{"compound": "51R-SiC", "space_group": "R3m", "system": "+3.6% uniaxial strain along [0001], other dimensions held", "method": "MACE-MPA-0+D3(BJ) (machine-learned potential)", "energy relative to the unstrained structure [meV/atom]": 22.17, "uniaxial stress (tension positive) [GPa]": 18.40}
{"compound": "MnFeCo3Ni3", "space_group": "P4mm", "system": "(001)-plane biaxial strain: +2.4%", "method": "PET-OMat-S (machine-learned potential)", "energy relative to the unstrained structure [meV/atom]": 6.521, "average in-plane stress (tensile positive) [GPa]": 3.652}
{"compound": "Hf3TiCr2Si4", "space_group": "Amm2", "system": "-1% uniaxial strain along [100]", "method": "r²SCAN+SOC", "calculated Eg [eV]": 0.00}
{"compound": "In3B2SbAs4", "space_group": "Imm2", "method": "r2SCAN meta-GGA", "average volume per atom [A^3/atom]": 23.1}
{"compound": "cubic CsPbBr3", "system": "uniaxial strain ∥ [110]: +1%", "method": "DFT (PBEsol)", "mh* (harmonic average over directions) [mₑ]": 0.132, "energy relative to the unstrained structure [meV/atom]": 0.164, "uniaxial stress (tension positive) [GPa]": 0.141, "measured": "unstrained CsPbBr3 (Pnma): hole mass 0.26 m_e (angle-resolved photoelectron spectroscopy)"}
{"compound": "PtPdPb4", "space_group": "P4/mmm", "method": "r2SCAN meta-GGA", "N(E) within ~0.2 eV of EF [states/eV per atom]": 0.496}
{"compound": "C6NH6Br3", "space_group": "P2_1/m", "method": "rev-vdW-DF2", "remark": "doubtful", "effective mass of electrons [mₑ]": 2.32}
{"compound": "Sr6AsP2At3", "space_group": "C2/m", "system": "C2/m order with 33% unlike pairs", "method": "PET-MAD-S 1.6 (machine-learned potential)", "total energy minus that of the C2/m configuration in which 67% of pairs are unlike [meV/atom]": 0.250}
{"compound": "Zn7PbSe7Te", "space_group": "P3m1", "method": "DFT (PBEsol)", "ΔHf [eV atom⁻¹]": -0.55}
{"compound": "Ga2BN3", "space_group": "Imm2", "system": "P = 10 GPa", "method": "DD-RSH-CAM", "calculated Eg [eV]": 4.89}
{"compound": "TaNb2WC4", "space_group": "R3m", "system": "R3m ordering, 10% unlike pairs", "method": "DFT (PBEsol)", "N(E) within ~0.4 eV of EF [states/eV per atom]": 0.381}
{"compound": "TiRhCoTl", "space_group": "F-43m", "method": "SevenNet-0 (machine-learned potential)", "G_Hill [GPa]": 11.89, "isotropic Young's modulus in the Voigt–Reuss–Hill (VRH) scheme [GPa]": 34.80, "elastic tensor component C11 [GPa]": 164.3, "elastic tensor component C12 [GPa]": 155.4, "elastic tensor component C44 [GPa]": 22.39, "Poisson's ratio from the Hill-averaged bulk and shear moduli": 0.463}